Computed values

| crystal | symmetry | system | experimental value | method | remark | result |
|---|---|---|---|---|---|---|
| CN$_4$Si$_2$ | Aea2 | [001], [100] shear strain component = +1.5% | - | GW (G0W0@r2SCAN) | - | theoretical smallest direct gap 6.857 eV |
| InLi$_6$Sn | P$\bar{6}$m2 | - | - | DFT-PBEsol | - | bulk modulus 26 GPa |
| molybdenum trisulphide | Imma | - | - | DFT (LDA) | - | density of states within about 0.2 eV of the Fermi level 0.714 states/eV per atom |
| Ag$_2$MgSe$_4$Si | I$\bar{4}$2m | [001] axis strained uniaxially by +3% | - | r2SCAN+SOC | - | volume 25.3 Å³/atom |
| CoNiZr$_2$ | P2$_1$/m | +1% biaxial strain parallel to (001), zero out-of-plane strain | - | SCAN+rVV10 | - | density of states within about 0.2 eV of the Fermi level 0.827 states/eV per atom |
| AgAlS2 | Pna21 | at 6 GPa | AgAlS2 (P3m1) at ambient pressure: volume = 18.14 Å³/atom (diffraction) | DFT-r2SCAN | - | volume 19.7 Å³/atom |
| Lu$_2$NaNbO$_6$ | R3 | - | - | DFT-PBEsol | doubtful | mean electron mass 2.77 m_e |
| Ga$_2$In$_5$P$_7$ | I$\bar{4}$m2 | - | - | DFT-r2SCAN | - | hole mass (harmonic mean over directions) 0.188 m_e |
| Hf2Ti2Al3 | P6/mmm | - | - | DFT-r2SCAN | - | phonon-limited resistivity at 300 K 23.8 μΩ cm |
| CGe$_2$NbPb$_2$ | I$\bar{4}$m2 | - | - | DFT-HSE06 | without LO-TO splitting | top optical phonon 492 cm-1 |
| NiSbTe | P3m1 | - | - | optB88-vdW | - | bulk modulus 48 GPa |
| Cu$_2$HfZn | P4/mmm | - | - | DFT-HSE06 | - | density of states within about 0.2 eV of the Fermi level 0.673 states/eV per atom |